First-principles data

PaFe2P2 [I4/mmm, No. 139]; r2SCAN meta-GGA; bulk modulus 214 GPa
CoI6 [I-4, No. 82]; r2SCAN+U (remark: the magnetic order is undecided); magnetization M 0.4 μB/atom
ordered Ta0.75Nb0.25O2 [C2, No. 5]; r2SCAN meta-GGA; V/N 12 Å³/atom
Cu(AsF6)F [Imma, No. 74]; r2SCAN meta-GGA; magnetization M 0.0 μB/atom
Li3In [P63/mmc, No. 194]; GGA-PBE; formation energy -0.2 eV atom⁻¹
RbMnCl4 [Pm]; GGA-PBE; V/N 29 Å³/atom
alpha-cristobalite GaPO4; HSE06 hybrid DFT; V/N 15 Å³/atom; vs observed: volume = 13.89 Å³/atom (diffraction)
bradleyite (Na3Mg(CO3)(PO4)); PBE0; magnetization M 0.0 μB/atom